formula  space group  case  measured  functional  result
MoInO₄  No. 109  -  -  PET-OMat-S (machine-learned potential)  c44 73.31 GPa; highest Γ-point phonon frequency of the simulation cell 760.2 cm^-1; ν_VRH 0.327; polycrystalline longitudinal elastic wave velocity v_l 6.601 km s⁻¹; shear sound speed (polycrystalline) 3.344 km s⁻¹; elastic-constant Debye temperature T_D 481.3 K
Ti₄PAsBiSb  No. 10  +3% (001) biaxial strain, out-of-plane dimension fixed  -  hybrid DFT (HSE06)  mean density of states in a window of roughly ±0.2 eV centred on E_F 0.414 states/eV per atom; strain-induced change in total energy 25.24 meV per atom; mean biaxial stress (tension positive) 6.735 GPa
Rb₂ZrCl₂Br₄  No. 12  under uniaxial strain of +2% in the [010] direction, other dimensions fixed  -  DD-RSH-CAM  calculated smallest valence-to-conduction band gap at the same k-point 5.777 eV
HfTaTi₂N₄  No. 47  -  -  hybrid DFT (HSE06)  mean density of states in a window of roughly ±0.2 eV centred on E_F 0.350 states/eV per atom
Ti2MoAu  Fm-3m  -  -  DFT (LDA)  mean density of states in a window of roughly ±0.2 eV centred on E_F 0.950 states/eV per atom; avg. Fermi velocity v_F 3.232 10⁵ m/s; shear modulus (VRH average) 65.71 GPa; Young's modulus E in the Hill approximation 177.5 GPa; c11 273.0 GPa; c12 160.1 GPa
CaCu₂SiTe₄  No. 121  -  -  r2SCAN+D4  calculated smallest valence-to-conduction band gap at the same k-point 1.665 eV
Lu2MoO6  I-42m  -  -  DFT-PBEsol  E_f -2.91 eV atom⁻¹
La2O3  Pnma  -  La2O3 (hexagonal, P-3m1): density = 6.48 g/cm³ (X-ray cell dimensions)  DFT (r2SCAN)  lattice constant a 6.304 Å; b 3.600 Å; unit-cell edge length c 13.96 Å; density ρ 6.829 g/cc; mean NN distance 2.419 Å; avg. distance from La to its 6 NNs 2.500 Å
Sr₄SbPBr₂  No. 119  external pressure of 2 GPa  -  DD-PBE0  calculated band gap 1.79 eV
Cs₂PdH₆  No. 225  external pressure of 3 GPa  -  LDA (VWN)  calculated band gap 2.99 eV
Ir₂Cu  No. 139  -  -  hybrid DFT (HSE06)  lowest optical-branch frequency at the BZ center (negative for an imaginary mode) 134.3 cm^-1
AgPdP  F-43m  -  -  hybrid DFT (HSE06)  bulk modulus B_0 122 GPa
rhombohedral lanthanum aluminate  -  -4.5% (0001) biaxial strain  unstrained LaAlO3 (R-3c): band gap = 5.6 eV (single crystal, optical measurement)  hybrid DFT (HSE06)  calculated band gap 4.81 eV
BaAuSi₃  No. 107  -  -  DFT-PBEsol  ρλ along the c-axis 59.27 10⁻¹⁶ Ω m²
MgHg₇SSe₇  No. 156  -  -  GAM  E_f -0.14 eV atom⁻¹
Sb₃AlP₃As  No. 38  -  -  HLE17  mean density of states in a window of roughly ±0.4 eV centred on E_F 0.264 states/eV per atom